When molybdenum triboride (MoB3) in R-3m, #166 is calculated with DFT (r2SCAN), the pressure coefficient of the highest-frequency mode is 5.5 cm-1/GPa, the mode Grüneisen parameter of the highest-frequency phonon is 1.59, the min. Grüneisen γ (modes ≥ 50 cm-1) is 0.0 and the elastic bulk modulus is 277 GPa.
When columbite cobalt niobate is calculated with r2SCAN+U, the pressure coefficient of the highest-frequency mode is 3.3 cm-1/GPa, the mode Grüneisen parameter of the highest-frequency phonon is 0.61, the min. Grüneisen γ (modes ≥ 50 cm-1) is -1.44 and the elastic bulk modulus is 161 GPa.
We ran r2SCAN+rVV10 on tetraindium tritelluride (In4Te3) in Pnnm, #58 and found that its pressure coefficient of the highest-frequency mode is 5.3 cm-1/GPa, its mode Grüneisen parameter of the highest-frequency phonon is 0.76, its min. Grüneisen γ (modes ≥ 50 cm-1) is 0.0 and its elastic bulk modulus is 30 GPa.
When intermetallic Y2Pd2In in P4/mbm, #127 is calculated with DFT (r2SCAN), the pressure coefficient of the highest-frequency mode is 3.4 cm-1/GPa, the mode Grüneisen parameter of the highest-frequency phonon is 1.74, the min. Grüneisen γ (modes ≥ 50 cm-1) is 1.3 and the elastic bulk modulus is 91 GPa.
When wurtzite-derived Zn2PN3 is calculated with DFT (r2SCAN), the pressure coefficient of the highest-frequency mode is 5.0 cm-1/GPa, the mode Grüneisen parameter of the highest-frequency phonon is 0.99, the min. Grüneisen γ (modes ≥ 50 cm-1) is 0.4 and the elastic bulk modulus is 196 GPa.
We ran DFT (r2SCAN) on TiW in P21/m and found that its pressure coefficient of the highest-frequency mode is 2.2 cm-1/GPa, its mode Grüneisen parameter of the highest-frequency phonon is 1.68, its min. Grüneisen γ (modes ≥ 50 cm-1) is 0.7 and its elastic bulk modulus is 199 GPa.
When intermetallic BaAgBi in P6_3/mmc, #194 is calculated with r2SCAN+rVV10, the pressure coefficient of the highest-frequency mode is 5.5 cm-1/GPa, the mode Grüneisen parameter of the highest-frequency phonon is 1.60, the min. Grüneisen γ (modes ≥ 50 cm-1) is 0.3 and the elastic bulk modulus is 38 GPa.
We ran r2SCAN+rVV10 on LiGaN4H8 in P2_1, #4 and found that its pressure coefficient of the highest-frequency mode is 9.8 cm-1/GPa, its mode Grüneisen parameter of the highest-frequency phonon is 0.04 and its elastic bulk modulus is 16 GPa.
When intermetallic LaIrIn5 in P4/mmm, #123 is calculated with DFT (r2SCAN), the pressure coefficient of the highest-frequency mode is 4.6 cm-1/GPa, the mode Grüneisen parameter of the highest-frequency phonon is 2.06, the min. Grüneisen γ (modes ≥ 50 cm-1) is 0.8 and the elastic bulk modulus is 78 GPa.
When pentaniobium trisilicide (Nb5Si3) in I4/mcm, #140 is calculated with DFT (r2SCAN), the pressure coefficient of the highest-frequency mode is 3.3 cm-1/GPa, the mode Grüneisen parameter of the highest-frequency phonon is 1.41, the min. Grüneisen γ (modes ≥ 50 cm-1) is 1.01 and the elastic bulk modulus is 204 GPa.
We ran DFT (r2SCAN) on beta-molybdenum monoboride and found that its pressure coefficient of the highest-frequency mode is 3.6 cm-1/GPa, its mode Grüneisen parameter of the highest-frequency phonon is 1.65, its min. Grüneisen γ (modes ≥ 50 cm-1) is 1.56 and its elastic bulk modulus is 323 GPa. As measured, MoB (I41/amd) has a bulk modulus of 311 GPa (powder, angle-dispersive X-ray diffraction in a diamond anvil cell).
When CuAl in Pnma is calculated with DFT (r2SCAN), the pressure coefficient of the highest-frequency mode is 5.8 cm-1/GPa, the mode Grüneisen parameter of the highest-frequency phonon is 1.90, the min. Grüneisen γ (modes ≥ 50 cm-1) is 0.4 and the elastic bulk modulus is 115 GPa.
When strontium cobalt tungstate (Sr2CoWO6) in P-1, #2 is calculated with r2SCAN+U, the pressure coefficient of the highest-frequency mode is 5.3 cm-1/GPa, the mode Grüneisen parameter of the highest-frequency phonon is 0.94 and the elastic bulk modulus is 149 GPa.
We ran DFT (r2SCAN) on intermetallic Ti4CoBi2 in I4/mcm, #140 and found that its pressure coefficient of the highest-frequency mode is 5.0 cm-1/GPa, its mode Grüneisen parameter of the highest-frequency phonon is 1.22, its min. Grüneisen γ (modes ≥ 50 cm-1) is 0.8 and its elastic bulk modulus is 85 GPa.
When Mg5CdS6 in C2/m is calculated with DFT (r2SCAN), the pressure coefficient of the highest-frequency mode is 4.6 cm-1/GPa, the mode Grüneisen parameter of the highest-frequency phonon is 1.10, the min. Grüneisen γ (modes ≥ 50 cm-1) is 0.83 and the elastic bulk modulus is 80 GPa.
We ran DFT (r2SCAN) on Y2CuO4 (yttrium copper oxide) in Cmce, #64 and found that its pressure coefficient of the highest-frequency mode is 3.8 cm-1/GPa, its mode Grüneisen parameter of the highest-frequency phonon is 0.85, its min. Grüneisen γ (modes ≥ 50 cm-1) is -2.33 and its elastic bulk modulus is 142 GPa.
We ran DFT (r2SCAN) on La3YCu2O8 (lanthanum yttrium copper oxide) in P4mm, #99 (remark: In frozen waves, with the same functional and other k-points, the mode nearest to the one at 565 cm⁻¹ lies at 534, so that frequency is doubtful) and found that its pressure coefficient of the highest-frequency mode is 3.3 cm-1/GPa, its mode Grüneisen parameter of the highest-frequency phonon is 0.84, its min. Grüneisen γ (modes ≥ 50 cm-1) is 0.6 and its elastic bulk modulus is 142 GPa.
We ran r2SCAN+rVV10 on titanium trisulfide (TiS3) in P2_1/m, #11 and found that its pressure coefficient of the highest-frequency mode is -0.4 cm-1/GPa, its mode Grüneisen parameter of the highest-frequency phonon is -0.03, its min. Grüneisen γ (modes ≥ 50 cm-1) is -0.05 and its elastic bulk modulus is 39 GPa.
We ran DFT (r2SCAN) on C40 TaSi2 in P6422 and found that its pressure coefficient of the highest-frequency mode is 3.0 cm-1/GPa, its mode Grüneisen parameter of the highest-frequency phonon is 1.40, its min. Grüneisen γ (modes ≥ 50 cm-1) is 1.0 and its elastic bulk modulus is 195 GPa. Measurements on it find a bulk modulus of 192.5 GPa (295 K, resonant ultrasound spectroscopy).
When YCu3V4O12 (yttrium copper vanadium oxide) in C2/m, #12 is calculated with r2SCAN+U, the pressure coefficient of the highest-frequency mode is 3.4 cm-1/GPa, the mode Grüneisen parameter of the highest-frequency phonon is 1.22, the min. Grüneisen γ (modes ≥ 50 cm-1) is 0.5 and the elastic bulk modulus is 232 GPa.
We ran r2SCAN+U on FeAlB2O6 in R-3, #148 and found that its pressure coefficient of the highest-frequency mode is 4.0 cm-1/GPa, its mode Grüneisen parameter of the highest-frequency phonon is 0.66, its min. Grüneisen γ (modes ≥ 50 cm-1) is -0.15 and its elastic bulk modulus is 205 GPa.
When Pt2Te in P63/mmc is calculated with DFT (r2SCAN), the pressure coefficient of the highest-frequency mode is 2.6 cm-1/GPa, the mode Grüneisen parameter of the highest-frequency phonon is 2.60, the min. Grüneisen γ (modes ≥ 50 cm-1) is 2.0 and the elastic bulk modulus is 162 GPa.
When Mg6MnO8 (magnesium manganese oxide) in Fm-3m, #225 is calculated with r2SCAN+U, the pressure coefficient of the highest-frequency mode is 2.6 cm-1/GPa, the mode Grüneisen parameter of the highest-frequency phonon is 0.63, the min. Grüneisen γ (modes ≥ 50 cm-1) is 0.63 and the elastic bulk modulus is 152 GPa.
When intermetallic CoAl3 in Pnma, #62 is calculated with DFT (r2SCAN), the pressure coefficient of the highest-frequency mode is 5.1 cm-1/GPa, the mode Grüneisen parameter of the highest-frequency phonon is 1.47, the min. Grüneisen γ (modes ≥ 50 cm-1) is -1.6 and the elastic bulk modulus is 127 GPa.